When unstrained Ba1 S2 Sn1 (P21/c) is measured, the volume is 28.57 Å³/atom (diffraction). At the PET-OMat-S (machine-learned potential) level, Ba1 S2 Sn1 (space group P21/c) ((010) in-plane biaxial strain of +1%) shows an atomic volume of 31 A^3/atom.
According to PBE, K1 Nb2 O6 Sc1 (space group Amm2) has an average DOS within approximately ±0.2 eV of the Fermi level of 0.334 states/eV per atom.
According to MS2, anatase TiO2 (at p = 4.5 GPa) (remark: doubtful: it includes the strain energy of another functional's geometry) has an enthalpy with the Fd-3m phase taken as zero of -501.7 meV atom⁻¹.
As measured, Ag1 Bi1 Br6 Cs2 (double perovskite, Fm-3m) has a band gap of 2.19 eV. According to PBEsol, Ag1 Bi1 Br6 Cs2 (space group I4/mmm) has a calculated band gap Eg of 1.1 eV.
According to PBE, Fe2 Sn9 Sr1 (space group P6/mmm) has a largest on-site spin moment of 2.150 Bohr magnetons.
As measured, MgIn2O4 (Fd-3m) has a = 8.81 Å (spinel, inverse spinel). At the PBE level, spinel MgIn2O4 (space group Fd-3m) shows a volumetric mass density of 5.696 g/cm^3, a mean nearest-neighbour (NN) spacing of 2.096 Å, a length of lattice vector a of 9.051 Å and an average Mg-site bond length (4 nearest neighbors) of 2.049 Å.
According to SCAN, ordered Hf0.2Ti0.8Se2 (space group P-3m1) ((0001) in-plane biaxial strain of +1.2%) has an average DOS within approximately ±0.4 eV of the Fermi level of 0.217 states/eV per atom.
At the PBEsol level, Bi1 La1 O6 Sc2 (space group R32) shows a volumetric mass density of 6.804 g/cm^3, a mean nearest-neighbour (NN) spacing of 2.130 Å, a length of lattice vector a of 5.734 Å, a c-axis lattice parameter of 13.72 Å and an average Sc-site bond length (6 nearest neighbors) of 2.085 Å.
According to r2SCAN+rVV10, Al2 I1 Sb1 (space group P-6m2) has an average DOS within approximately ±0.2 eV of the Fermi level of 0.393 states/eV per atom.
At the PBE level, a sheet of Ge2AsP (+3% biaxial strain in its plane) shows a mean nearest-neighbour (NN) spacing of 2.440 Å, a thickness between the outermost atoms of 4.921 Å, a minimum distance from As to its nearest neighbors of 2.493 Å and a first-shell As bond distance (max.) of 2.540 Å.
According to PBEsol, ZrSnO4 (space group I-4m2) has a calculated direct gap Eg,dir of 3.474 eV.
According to PBEsol, S2 Se1 Zn3 (space group Imm2) ((010) in-plane biaxial strain of -3%) has a first-shell Zn bond distance (max.) of 2.423 Å and a perpendicular strain ε⊥ along the (010) normal of 2.527 %.